DFT results

Within r²SCAN, PbPtRh3Sb3 [P3m1] is found to have a formation energy of -0.43 eV/atom.
Within r2SCAN+rVV10, averaged at 300 K, ZnYCsSe3 [Cmcm] is found to have a ⟨m_h*⟩ of 0.68 m_e.
Within r²SCAN, tantalum carbide (TaC) [P63/mmc] is found to have a ρ of 14.11 g/cm3, an energy relative to competing phases of 50 meV/atom, an E_coh of 8.42 eV/atom and a total DOS at the Fermi energy of 0.20 per eV per atom. As measured, TaC (NaCl type, Fm-3m) has a density of 14.5 g/cm³ (X-ray density) and a cohesive energy of 8.49 eV per atom.
cubic cadmium indium sulfide was studied in HSE06, where its calculated direct band gap equals 2.43 eV. As measured, it has a smallest direct gap of 2.62 eV (spinel, 300 K, allowed transition, optical).
VNaN2 [P4/nmm] was studied in r²SCAN, where its atomic volume equals 12.6 A^3/atom.
Cu2Sr2O5 [Pbam] was studied in r²SCAN, where its average 400–700 nm optical absorption per particle volume for a small spherical nanoparticle in water equals 44.8 μm² per μm³.
Within r2SCAN, of the electrons alone, at long wavelengths, YP2O6F [I-42d] is found to have an index of refraction (n) of 1.524 and an optical anisotropy Δn of 0.017.
K2GeCl4F2 [C2/m] was studied in DD-r2SCANH with spin-orbit coupling, where its calculated energy gap equals 6.88 eV.
Within r2SCAN, for the best-conducting or the mean polarisation, NiMoP2 [P63/mmc] (remark: above a zero of ε1 at 0.56 eV that is too damped to count) is found to have a lowest plasmon energy for the electric field along the most conductive direction or averaged over directions of 21.95 eV.
La2Ir3Al [R-3m] was studied in PBE, where its ρ equals 12.56 g/cm3, its energy relative to competing phases equals -23 meV/atom, its E_coh equals 6.44 eV/atom and its total DOS at the Fermi energy equals 0.40 per eV per atom.
GaInBeSe4 [I-4] was studied in r²SCAN, where its ρ equals 5.02 g/cm3, its energy relative to competing phases equals 2 meV/atom and its E_coh equals 3.51 eV/atom.
SnInF3 [P4mm] was studied in r2SCANh, where its atomic volume equals 21.3 A^3/atom.
Within r2SCAN+rVV10, quartz-type gallium arsenate is found to have a magnetic moment of 0.00 μB per atom.
MgNa2H4 [Cmce] was studied in r2SCAN+rVV10, where its atomic volume equals 12.0 A^3/atom.
Ag3F2 [Immm] was studied in r²SCAN, where its ρ equals 8.39 g/cm3, its E_coh equals 3.01 eV/atom and its total DOS at the Fermi energy equals 0.108 per eV per atom.
vanadium diantimonide (VSb2) [I4/mcm] was studied in r2SCAN+D4, where its maximum local magnetic moment equals 2.06 μ_B, its magnetization equals 0.00 T, its unsigned degree of spin polarisation at E_F equals 0.0 % and its E(lowest non-FM order) − E(FM) equals -40 meV per magnetic atom.
Within r2SCAN, from the optical spectrum, Mg4Tl3Ge4 [C2/m] is found to have a plasma frequency of the conduction electrons of 4.82 eV.
WRbOCl5 [P1] was studied in r²SCAN, where its r2SCAN-calculated ε_inf equals 3.49.
ZnSr2As2 [Pmmn] was studied in HSE06, where its calculated direct band gap equals 0.82 eV, its ρ equals 4.75 g/cm3 and its energy relative to competing phases equals 12 meV/atom.
PtBa2K2 [R3m] was studied in r2SCAN+rVV10, for the best-conducting or the mean polarisation, where its lowest plasmon energy for the electric field along the most conductive direction or averaged over directions equals 6.00 eV.
Within r²SCAN, Ta3Bi2S6 [P-62m] is found to have a formation energy of -1.02 eV/atom.
Within PBEsol, AlTi4PN2 [P-6m2] is found to have a ρ of 4.65 g/cm3 and a total DOS at the Fermi energy of 0.32 per eV per atom.
Within r²SCAN, MgO [Fm-3m] is found to have a static relative permittivity of 9.8. When MgO (Fm-3m) is measured, the static permittivity is 9.65 (298 K, dielectric measurement).
Co2NpPa [P2221] was studied in r²SCAN, where its ρ equals 14.78 g/cm3, its energy relative to competing phases equals 101 meV/atom, its E_coh equals 5.12 eV/atom and its total DOS at the Fermi energy equals 1.11 per eV per atom.
RhAsS [P213] was studied in r2SCAN+rVV10, where its magnetic moment equals 0.00 μB per atom.
WAlO4 [C2/m] was studied in DD-r2SCANH with spin-orbit coupling, where its smallest vertical gap relative to the band gap E_g, both from DD-r2SCANH equals 0.04 eV.
Within PBEsol, for the best-conducting or the mean polarisation, Rh4LuCa [F-43m] (wavelength: 633, thickness: 10) is found to have a lowest plasmon energy for the electric field along the most conductive direction or averaged over directions of 9.74 eV.
MgRbBr3 [P63/mmc] was studied in r2SCAN+rVV10, where its wavenumber of the lowest optical phonon at the Γ point equals 18 1/cm, its highest phonon frequency at Γ with the non-analytical term correction equals 342 1/cm and its average frequency of the IR-active modes equals 42 1/cm.
ZnBa2Se3 [Cmc21] was studied in r2SCAN+rVV10, where its ρ equals 5.37 g/cm3 and its E_coh equals 4.21 eV/atom.
matlockite-type bismuth oxychloride was studied in r2SCAN+D4, where its wavenumber of the lowest optical phonon at the Γ point equals 68 1/cm, its highest phonon frequency at Γ with the non-analytical term correction equals 541 1/cm and its minimum principal static dielectric constant ε_s,min equals 11.24.
elpasolite CLYB was studied in r2SCAN, of the electrons alone, at long wavelengths, where its optical anisotropy Δn equals 0.000 and its index of refraction (n) equals 1.780.
sodium aurate (NaAuO2) [C2/m] was studied in r²SCAN, where its atomic volume equals 13.5 A^3/atom.